DFT results

crystal	space group	method	remark	result	measured
Tl2CoGeO6	R3	HSE	-	calculated E_g (direct) 0.99 eV; calculated electronic band gap E_g with SOC included 0.98 eV	-
Na2In2TeS3	C2, monoclinic	HSE	-	calculated E_g (direct) 2.73 eV; calculated electronic band gap E_g with SOC included 2.67 eV; calculated min. direct gap (incl. SOC) 2.67 eV	-
KLiPbS2	C2/m	HSE	-	calculated E_g (direct) 2.57 eV; calculated electronic band gap E_g with SOC included 2.38 eV; calculated min. direct gap (incl. SOC) 2.43 eV	-
Rb3NiH5	P4/mbm, tetragonal	HSE	-	calculated E_g (direct) 3.74 eV; calculated electronic band gap E_g with SOC included 3.66 eV	-
Tl2UOF5	I4mm, tetragonal	HSE	-	calculated E_g (direct) 3.89 eV	-
C4H4CuO6	P21212, orthorhombic	r2SCAN+rVV10	-	calculated E_g (direct) 1.34 eV	-
AuTaS3	Pnma, orthorhombic	HSE	-	calculated E_g (direct) 0.96 eV; calculated electronic band gap E_g with SOC included 0.92 eV; calculated min. direct gap (incl. SOC) 0.95 eV	-
(C8H6O4)(C4H4N2)	P-1, triclinic	r2SCAN+rVV10	-	calculated E_g (direct) 3.08 eV	-
Ba2SbAt	R-3m	HSE	-	calculated E_g (direct) 1.66 eV; calculated electronic band gap E_g with SOC included 1.36 eV; calculated min. direct gap (incl. SOC) 1.53 eV	-
Pr2Ti3O8Cl2	Pbcn, orthorhombic	HSE	4f levels left out	calculated E_g (direct) 4.71 eV	-
KMnF3	Pnma, orthorhombic	r2SCAN+U	-	calculated E_g (direct) 4.26 eV	-
LaAtCl2	P21/m	HSE	-	calculated E_g (direct) 3.55 eV; calculated electronic band gap E_g with SOC included 2.80 eV; calculated min. direct gap (incl. SOC) 2.80 eV	-
BaBi2O6	Fddd, orthorhombic	HSE	-	calculated E_g (direct) 2.50 eV; calculated electronic band gap E_g with SOC included 2.54 eV; calculated min. direct gap (incl. SOC) 2.54 eV	BaBi2O6 (P-31m): band gap 2.6 eV (powder, 295 K, diffuse reflectance)
BaP2TeS8	R-3, rhombohedral	HSE	-	calculated E_g (direct) 1.98 eV; calculated electronic band gap E_g with SOC included 1.71 eV; calculated min. direct gap (incl. SOC) 1.87 eV	-
RbK3ZnSb2	P63/mmc	HSE	-	calculated E_g (direct) 1.59 eV; calculated electronic band gap E_g with SOC included 1.42 eV; calculated min. direct gap (incl. SOC) 1.42 eV	-
Li3MgNi3O8	P1, triclinic	HSE	-	calculated E_g (direct) 2.15 eV	-
Ba2Ag2USe5	C2/m, monoclinic	HSE	-	calculated E_g (direct) 2.13 eV	-
FeSc(AsO4)2	I-4m2	r2SCAN+U	-	calculated E_g (direct) 2.69 eV	-
KLi2OsBr8	P-1	r2SCAN+rVV10	-	calculated E_g (direct) 0.58 eV; calculated electronic band gap E_g with SOC included 0.40 eV	-
YbBrCl2	C2/m, monoclinic	HSE	-	calculated E_g (direct) 2.97 eV	-
Na2CdMnBr6	R3	HSE	-	calculated E_g (direct) 3.49 eV	-
PuBr2Cl3	Cm	HSE	-	calculated E_g (direct) 1.42 eV	-
Cd3(AsO4)2	P21/c, monoclinic	r²SCAN	-	calculated E_g (direct) 2.54 eV	-
CeYGeCl2	P3m1, trigonal	HSE	-	calculated E_g (direct) 0.57 eV	-
LaBiMn2O6	Pmc21, orthorhombic	HSE	-	calculated E_g (direct) 1.50 eV; calculated electronic band gap E_g with SOC included 1.45 eV	-
V2(OH)2BrCl	P3m1, trigonal	HSE	-	calculated E_g (direct) 3.96 eV	-
TlMnIBr2	P21/m	HSE	-	calculated E_g (direct) 3.69 eV; calculated electronic band gap E_g with SOC included 3.23 eV	-
Rb2B4O5(OH)4·H2O	P-1, triclinic	HSE	-	calculated E_g (direct) 7.00 eV; calculated electronic band gap E_g with SOC included 6.95 eV	-
Cs2Cu3SnF12	P21/c, monoclinic	r²SCAN	-	calculated E_g (direct) 1.48 eV; calculated electronic band gap E_g with SOC included 1.46 eV	-
Fr3NpF6	C2/m, monoclinic	HSE	-	calculated E_g (direct) 1.77 eV	-
CaPdO3	P21/m	r²SCAN	-	calculated E_g (direct) 1.04 eV	-
Na3ScSb2Te6	C2/m, monoclinic	HSE	-	calculated E_g (direct) 1.79 eV; calculated electronic band gap E_g with SOC included 1.47 eV; calculated min. direct gap (incl. SOC) 1.66 eV	-